Calculated properties

## Mg2GeO4 in Fd-3m, at 7.5 GPa
r2SCAN+D3(BJ) results
volume: 9.5 Å³ per atom
measured: Mg2GeO4 (Fd-3m) at ambient pressure: volume = 10.01 Å³/atom (diffraction)

## monoclinic BaSr₃Pt₄Te₄ in C2/m, no. 12
r2SCAN+D3(BJ)-ATM results
formation energy: -1.26 eV per atom

## hexagonal NaNbS₂ in P6̄m2, no. 187, -3% biaxial strain in the (0001) plane, other dimensions held
LDA+SOC results
electron effective mass: 0.45 electron masses

## triclinic C₆H₈I₄Hg₂N₂ in P1̄, no. 2, at 2 GPa
HSE06+D3 results
volume: 15.9 Å³ per atom

## trigonal TiVS₂Se₂ in P3̄m1, no. 164
rVV10+SOC results
density of states within about 0.2 eV of the Fermi level: 0.417 states/eV per atom
largest spin moment on one atom: 0.862 μB
largest orbital moment on one atom, in size: 0.010 μB

## Pd2PtCu5 in Cmmm
PET-OMat-S (machine-learned potential) results
lowest optical phonon at the zone centre (negative if imaginary): 69.89 cm⁻¹

## tetragonal Ni₅PdAl₂ in I4/mmm, no. 139
r²SCAN results
density: 8.105 g/cm³
mean distance to the nearest neighbour: 2.531 Å
lattice constant a: 5.061 Å
lattice constant c: 7.259 Å
mean distance from the Pd site to its 12 nearest neighbours: 2.543 Å

## tetragonal Nb₉AsO₂₅ in P4/n, no. 85, -3% uniaxial strain along [110]
r²SCAN results
hole mass (harmonic mean over directions): 3.838 m_e
energy relative to the unstrained cell: 8.497 meV/atom
uniaxial stress, positive in tension: -6.640 GPa

## orthorhombic CrCo₅ in Cmmm, no. 65
DFT-LDA results
magnetic moment: 0.00 μB per atom

## hexagonal MnCrP₂ in P6₃/mmc, no. 194
r2SCAN-L results
density of states within about 0.2 eV of the Fermi level: 0.588 states/eV per atom
spin polarisation near the Fermi level: -6.19 %
largest spin moment on one atom: 2.120 μB

## tetragonal MnRh₅Cu₂ in I4/mmm, no. 139
HSEsol results
magnetic moment: 0.41 μB per atom

## Pt7Al in Fm-3m, on the lattice of Hg7Al
GGA-PBEsol results
density of states within about 0.2 eV of the Fermi level: 1.897 states/eV per atom

## ScBN2 in P-6m2, on the lattice of AlBN2
rev-vdW-DF2 results
density of states within about 0.4 eV of the Fermi level: 0.604 states/eV per atom

## In2AlTeSe2 in Cm, -2% biaxial strain in the (001) plane
r2SCAN+D3(BJ) results
computed smallest direct gap: 1.566 eV

## tetragonal PbSnSTe in P4/mmm, no. 123
r²SCAN results
computed band gap: 0.00 eV

## tetragonal ScHfRuIn in P4mm, no. 99
PET-MAD-S 1.6 (machine-learned potential) results
remark: doubtful: it relaxed to a cell whose proportions differ from the given one's by over 8%
elastic constant C44: 47.37 GPa
Poisson's ratio (Hill average): 0.259
longitudinal speed of sound in a polycrystal: 4.199 km/s
transverse speed of sound in a polycrystal: 2.395 km/s
elastic Debye temperature: 292.7 K